Simulation summary

r2SCAN+rVV10 run on CdI2O2Pb2 (C2/m) finished: mean interatomic distance between iodine and its 2 nearest neighbouring atoms = 3.065 angstrom
r²SCAN run on Mg2STe (P3m1), P = 2 GPa finished: average volume per atom = 26.6 A^3/atom
r2SCAN+D3(BJ) run on sodium metaborate (C2/c) finished: electron band mass = 0.56 m0
GGA-PBEsol run on CsGaSe2 (C2/c) finished: v_t (polycrystal) = 1.236 km/s, elastic Debye temperature θ_D = 127.5 K
r2SCAN+D3(BJ) run on Cd2Mg2S5SeZn2 (P1) finished: electron band mass = 0.21 m0
PBEsol+D3(BJ) run on AsB2K6P2Sb (P1) (remark: doubtful: it includes the strain energy of another functional's geometry) finished: mixing energy relative to K6B2AsP3 and K6B2Sb3As in the P1 structure = 0.527 meV per atom
PET-OMat-S (machine-learned potential) run on As2Ga5InSb4 (P1) (remark: without LO-TO splitting) finished: highest Γ-point phonon frequency = 235 cm^-1
HSE run on AgBa2Si (R3m) finished: average volume per atom = 41.8 A^3/atom
optB88-vdW run on OsPdAs (F-43m) finished: heat of formation = 0.32 eV/atom
Stillinger-Weber (force field) run on Hg5Se2Te3 (R3m), -0.75% uniaxial strain along [1-100] (remark: without LO-TO splitting) finished: highest Γ-point phonon frequency = 207 cm^-1
GGA-PBEsol run on AsMg3P7Sr2 (Cm) (remark: doubtful) finished: low-frequency dielectric constant = 23.6
HSE03 run on Hf4N (Pm-3m), -2.25% uniaxial strain along [001] finished: near-Fermi-level density of states (DOS, window half-width ≈ 0.2 eV) = 0.820 states/eV per atom, strain energy = 5.423 meV per atom, uniaxial normal stress (compression negative) = -4.277 GPa
r2SCAN-L run on Au2Se3Si (Imm2) finished: computed band-gap energy = 0.00 eV
PET-OMAD-S (machine-learned potential) run on Mg2AgAlSe4 (I-42m), +1.6% biaxial strain in the (001) plane finished: average volume per atom = 25.3 A^3/atom
r²SCAN run on cubic perovskite barium zirconate, +2% strain along [001], no Poisson relaxation finished: mean nearest-neighbour distance = 2.285 angstrom, shortest bond length from O to its first coordination sphere = 2.103 angstrom, longest O bond length in the first coordination shell = 2.145 angstrom
WC run on CaLaAu2 (Fm-3m) finished: heat of formation = -0.82 eV/atom
EAM (force field) run on AlAu6Pd (I4/mmm) finished: lowest zone-center optical phonon frequency (negative if imaginary) = 56.05 cm^-1
HISS run on Ga3In3SSe5 (Cm) finished: computed band-gap energy = 1.87 eV
GGA-PBEsol run on Co2GaMg3 (P4/mmm) finished: average volume per atom = 14.9 A^3/atom
r²SCAN run on Hf2CoN (Cmcm), -0.8% uniaxial strain along [010] finished: lowest zone-center optical phonon frequency (negative if imaginary) = 30.99 cm^-1
GGA-PBEsol run on GeINaO6 (P312), -3% equibiaxial strain in (0001), other strain components zero (remark: without LO-TO splitting) finished: highest Γ-point phonon frequency = 720 cm^-1
GGA-PBEsol run on VCoGe (P63/mmc), -2.4% biaxial strain in the (0001) plane finished: computed band-gap energy = 0.00 eV
HSE run on lithium aluminum selenide (I4/mcm) finished: computed band-gap energy = 3.34 eV [expt.: LiAlSe2 (Pna21): band gap = 3.6 eV (powder, optical band gap)]
r²SCAN run on Al3Cu3Pt2 (P-62m), fixed Ni2Cu3Al3 cell finished: electron-phonon resistivity at 300 K = 9.5 μΩ·cm